ordered Sn0.5Ge0.5O2 [I4_1md, tetragonal] was studied in r2SCAN, where its volume equals 11 Å³ per atom.
Within PBEsol, TaNb2Mo2Rh [I4mm, tetragonal] is found to have a volume of 16 Å³ per atom.
Within r2SCAN, K2HfCl4Br2 [I4/m] is found to have a volume of 30 Å³ per atom.
BaOs2O6 [P-31m, trigonal] was studied in optB86b-vdW, where its volume equals 15 Å³ per atom.
RbLiCl2 [P4/nmm] (+0.8% uniaxial strain along [001]) was studied in r2SCAN, where its volume equals 26 Å³ per atom.
Within SevenNet-l3i5 (machine-learned potential), post-perovskite CaPtO3 is found to have a volume of 12 Å³ per atom. Experimentally, it has a volume of 11.40 Å³/atom (diffraction).
Within vdW-DF-C09, ordered Ga0.5Al0.5P [C2/m, monoclinic] is found to have a volume of 21 Å³ per atom.
Within MS-PBEl, ordered CaCd0.5Zn0.5Se2 [R3m, rhombohedral] is found to have a volume of 31 Å³ per atom.